DFT results

| crystal | symmetry | case | theory | remark | result | experimental value |
|---|---|---|---|---|---|---|
| As$_2$CdLaLi | P-3m1, #164 | - | r2SCAN | - | mean atomic volume 24.1 Å3/atom | - |
| TiMnFe2Sb2 | Pmm2 | - | PBE | - | crystallographic density D$_x$ 7.25 g/cm^3; decomposition energy ΔE$_d$ (compound minus competing phases) 378 meV/atom; atomisation energy per atom 3.88 eV/atom; N(E$_F$) 0.78 per eV per atom | - |
| cubic CePtCu₄ | F4̄3m, no. 216 | - | r2SCAN | - | crystallographic density D$_x$ 11.18 g/cm^3; decomposition energy ΔE$_d$ (compound minus competing phases) 56 meV/atom; atomisation energy per atom 4.55 eV/atom; N(E$_F$) 0.85 per eV per atom | - |
| B$_7$Ta$_3$ | C2/m, #12 | - | PBE | - | ΔE$_f$ -0.67 eV/atom | - |
| GaLuMn$_6$Sn$_5$ | P-6m2, #187 | - | r2SCAN | - | crystallographic density D$_x$ 7.97 g/cm^3; decomposition energy ΔE$_d$ (compound minus competing phases) 10 meV/atom; atomisation energy per atom 3.48 eV/atom; N(E$_F$) 0.61 per eV per atom | - |
| Li$_2$Ni$_4$O$_8$Ti | P-1, #2 | - | HSE06 | - | electronic band gap at the HSE06 level 1.61 eV | - |
| Eu$_2$IP | R-3m, #166 | - | PBE | - | total magnetic moment per atom 3.50 μB/atom | - |
| CaO$_3$Zr | R-3, #148 | - | r2SCAN | - | ΔE$_f$ -3.58 eV/atom | CaO3Zr (Pnma): formation enthalpy = -1776 kJ/mol (powder, 298.15 K, hydrofluoric acid solution calorimetry) |
| CoMgO$_6$Sr$_3$ | Cmcm, #63 | - | r2SCAN+U | - | mean atomic volume 13.6 Å3/atom | - |
| Rb2MoSe4 | Pnma | - | HSE06 | - | computed smallest direct band-gap energy E$_g$,dir 1.57 eV | - |
| SbOF | Cc | - | PBE | - | mean atomic volume 18.7 Å3/atom | SbOF (Pnma): volume = 16.62 Å³/atom (diffraction) |
| Ba$_2$BrN | R-3m, #166 | - | r2SCAN+rVV10 | - | ΔE$_f$ -1.50 eV/atom | - |
| PdF4 | Pna21 | - | r2SCAN | - | total magnetic moment per atom 0.00 μB/atom | - |
| Ruddlesden-Popper O$_4$Sr$_2$Ti | - | - | G0W0 with the Bethe-Salpeter equation (from r2SCAN) | estimated for the indirect exciton, with the direct one at 3.84 eV | computed optical gap E$_{opt}$ from G_0W_0 plus the Bethe-Salpeter equation 3.55 eV | optical gap = 3.46 eV (from a Tauc plot for an indirect gap, at an unstated temperature, by diffuse reflectance, on a powder) |
| CoPd3 | Pnma | - | r2SCAN | - | total magnetic moment per atom 0.77 μB/atom | CoPd3 (alloy, Fm-3m): saturation moment per atom = 0.85 μB (magnetic induction) |
| Ba2Zr2Fe2As4O | I4/mmm | - | r2SCAN | - | ΔE$_f$ -1.30 eV/atom | - |
| AsGeNaO$_5$ | C2/c, #15 | - | r2SCAN | - | computed smallest direct band-gap energy E$_g$,dir 2.66 eV | - |
| TlBa2SbO6 | Fm-3m | - | r2SCAN | the crystal is unstable | O$_2$ release energy 2.87 eV per molecule | - |
| As$_2$CsSbZn$_4$ | R-3m, #166 | - | r2SCAN | - | crystallographic density D$_x$ 5.54 g/cm^3; atomisation energy per atom 2.17 eV/atom; N(E$_F$) 0.032 per eV per atom | - |
| Cu$_3$NbSe$_2$Te$_2$ | Cmm2, #35 | - | r2SCAN | - | computed electronic band gap 1.16 eV | - |
| Ba2CrTaO6 | Fm-3m | - | r2SCAN+U | - | ΔE$_f$ -3.18 eV/atom | - |
| CoNi$_4$Th | R-3m, #166 | double counting: fixed, kelvin: 600 | PBEsol+DMFT at 600 K with a fixed double counting, paramagnetic | - | computed paramagnetic-phase band gap from dynamical mean-field theory 0.0 eV; DMFT mass enhancement 1/Z 1.7; DMFT Sommerfeld coefficient per mole of formula units 33.4 mJ/(mol K²); maximum persistent local moment μ$_{loc}$ (one Cartesian component, paramagnetic DMFT) 0.6 μB; largest equal-time local moment along one axis in DMFT 1.55 μB | - |
| S$_3$SeTa$_2$ | P-6m2, #187 | - | r2SCAN+rVV10 | - | mean atomic volume 20.2 Å3/atom | - |
| Cr$_4$GaLiO$_8$ | F-43m, #216 | element: Li | r2SCAN+U | - | energy above the convex hull with all lithium removed 72 meV/atom | - |
| NaAuSe2 | P21/c | - | PBE | - | mean atomic volume 25.4 Å3/atom | volume = 23.74 Å³/atom (diffraction) |
| AlFe$_3$Li$_2$Ni$_9$P$_6$ | P-6, #174 | - | r2SCAN | - | ΔE$_f$ -0.56 eV/atom | - |
| ClCs$_4$I$_3$ | P4/mmm, #123 | - | r2SCAN+rVV10 | - | mean atomic volume 43.9 Å3/atom | - |
| Cl$_3$CsSi | Pm-3m, #221 | - | HSE06 | - | computed electronic band gap 0.08 eV | - |
| cubic LiCaNi₄ | F4̄3m, no. 216 | double counting: fixed, kelvin: 600 | PBEsol+DMFT at 600 K with a fixed double counting, paramagnetic | - | computed paramagnetic-phase band gap from dynamical mean-field theory 0.0 eV; DMFT mass enhancement 1/Z 1.6; DMFT Sommerfeld coefficient per mole of formula units 13.9 mJ/(mol K²); maximum persistent local moment μ$_{loc}$ (one Cartesian component, paramagnetic DMFT) 0.1 μB; largest equal-time local moment along one axis in DMFT 0.97 μB | - |
| C$_5$OsSc$_4$ | Pmmm, #47 | - | r2SCAN | - | highest magnetic moment on any atom 0.08 μB; saturation magnetic polarisation J$_s$ 0.05 T; magnitude of the spin polarization at the Fermi level 13 %; energy gain of the FM state over the most stable alternative spin configuration 6.7 meV per magnetic atom | - |
| Fe$_2$NiSe$_3$ | Pmmn, #59 | - | PBEsol | - | ΔE$_f$ -0.31 eV/atom | - |
| O$_4$SmV | P6$_2$22, #180 | temperature: 1200 | PET-OMat corrected by r2SCAN | - | abs(mean α$_L$) over 300–1200 K 4.6 ×10⁻⁶ K⁻¹ | - |